First-principles data

CClLa2 (space group R-3m, #166) | DFT (PBE) | calculated band gap 0.00 eV
AlC3U5 (space group R-3m, #166) | DFT (r2SCAN) | density 15.24 g/cm³ | energy above competing phases 43 meV/atom | cohesive energy 6.20 eV/atom | states at Fermi level 1.50 per eV per atom
montebrasite (AlHLiO5P) | r2SCAN+rVV10 | density 3.05 g/cm³ | energy above competing phases -27 meV/atom | cohesive energy 5.43 eV/atom; vs measured: density = 3 g/cm³ (montebrasite, calculated from X-ray cell)
AgInSSe (space group I212121, #24) | DFT (r2SCAN) | volume 26.2 Å³ per atom
N2OSi2 (space group Cmc21, #36) | DFT (PBE) | volume 12.2 Å³ per atom; vs measured: volume = 11.70 Å³/atom (diffraction)
elpasolite AlCs2F6K | r2SCAN0 | magnetic moment 0.00 μB per atom
B2Mn3O6 (space group R3c, #161) | r2SCAN+U | density 3.74 g/cm³ | energy above competing phases 30 meV/atom; vs measured: B2Mn3O6 (jimboite, Pnnm): density = 4.09 g/cm³ (calculated from cell, X-ray)
half-Heusler CoMnTe | DFT (PBE) | volume 16.8 Å³ per atom